Simulation summary

At the DFT (r2SCAN) level, Co4RuWSi4 (Cmmm) shows an atomic volume of 12.1 Å3/atom. At the SevenNet-l3i5+D3(BJ) (machine-learned potential) level, Mo2SSe2Te (Pm, no. 6) ((001) plane strained biaxially by -1%) shows an atomic volume of 20.1 Å3/atom. At the DFT (LDA) level, ScB3N4 (P-43m, no. 215) shows an atomic volume of 7.5 Å3/atom. According to hybrid DFT (HSE06), NaO3 (P21) (remark: doubtful: it relaxed to a cell whose proportions differ from the given one's by over 8%) has an atomic volume of 13.6 Å3/atom. Experimentally, NaO3 (Imm2) has a volume of 13.33 Å³/atom (diffraction). At the r2SCAN+rVV10 level, HfPtPdZn (I-4m2, no. 119) shows an atomic volume of 15.7 Å3/atom. According to DFT (r2SCAN), BaAl2SiSe6 (P1, no. 1) ((010) plane strained biaxially by +2.4%) has an atomic volume of 27.8 Å3/atom. At the HSE06+D3 level, O (P42/mnm) (at 3 GPa) (remark: doubtful: two programs disagree under rVV10) shows an atomic volume of 14.2 Å3/atom. According to DFT (PBEsol), barium monoaluminate (BaAl2O4) (Ama2, no. 40) ((001) plane strained biaxially by -1%) has an atomic volume of 14.5 Å3/atom. Experiment gives unstrained BaAl2O4 (P6322) a volume of 14.88 Å³/atom (diffraction). At the SevenNet-0 (machine-learned potential) level, CsTlO2 (R-3m, no. 166) ((0001) plane strained biaxially by -0.75%) shows an atomic volume of 18.9 Å3/atom. According to DFT (r2SCAN), Ti3Co2Cu (P4/mmm) has an atomic volume of 13.7 Å3/atom. According to CHGNet 0.3.0 (machine-learned potential), zeta′-Au5Sn has an atomic volume of 19.1 Å3/atom. When it is measured, the volume is 17.88 Å³/atom (diffraction). At the DFT (r2SCAN) level, SrCuSn2Si (I4mm, no. 107) shows an atomic volume of 23.0 Å3/atom.